First-principles data

Within PET-OMat-S (machine-learned potential), CSiGe<sub>2</sub> (Pmm2) (remark: doubtful: it relaxed to a cell whose proportions differ from the given one's by over 8%) is found to have a volume of 16.3 Å³ per atom.

HfZrCrMo<sub>3</sub> (R3m) was studied in PBEsol, where its energy of formation equals -0.11 eV per atom.

Within HSE06, MgIn2Se4 (Fd-3m) is found to have a calculated smallest direct gap of 1.775 eV.

AuAlS<sub>2</sub> (P2/c) was studied in PET-OMat-S+D3(BJ) (machine-learned potential), where its energy of formation equals -0.77 eV per atom.

NbW4TiC6 (P-6m2) was studied in PET-OMat-S (machine-learned potential) (remark: without LO-TO splitting), where its top optical phonon equals 737 cm⁻¹.

Within r²SCAN, gadolinium orthoaluminate (R-3c) is found to have a volume of 10.3 Å³ per atom. Experimentally, GdAlO3 (Pnma) has a volume of 10.38 Å³/atom (295 K, diffraction).

AlB<sub>4</sub>N<sub>5</sub> (Imm2) (biaxial ε<sub>∥</sub> = -1%, (001) plane) was studied in PBEsol+D3(BJ), where its calculated band gap equals 3.07 eV.

ZrNbFe2 (P4/mmm) was studied in PET-OMat-S (machine-learned potential) (remark: without LO-TO splitting), where its top optical phonon equals 256 cm⁻¹.

Within MS0, ZrNbSe4 (P2/m) is found to have a density of states within about 0.2 eV of the Fermi level of 0.415 states/eV per atom.

Within PBEsol, LaPdMnGe<sub>2</sub> (I-4m2) is found to have a volume of 18.7 Å³ per atom.

Within SevenNet-l3i5 (machine-learned potential), CaPbC4N4S4 (C2) is found to have a shear modulus (Hill average) of 9.59 GPa, a Young's modulus (Hill average) of 25.33 GPa, a Poisson's ratio (Hill average) of 0.321, a longitudinal speed of sound in a polycrystal of 3.487 km/s, a transverse speed of sound in a polycrystal of 1.790 km/s and an elastic Debye temperature of 223.6 K.

Cu<sub>2</sub>ZnY<sub>2</sub>Se<sub>5</sub> (Cm) was studied in MACE-MPA-0 (machine-learned potential), where its lowest optical phonon at the zone centre (negative if imaginary) equals 20.45 cm⁻¹.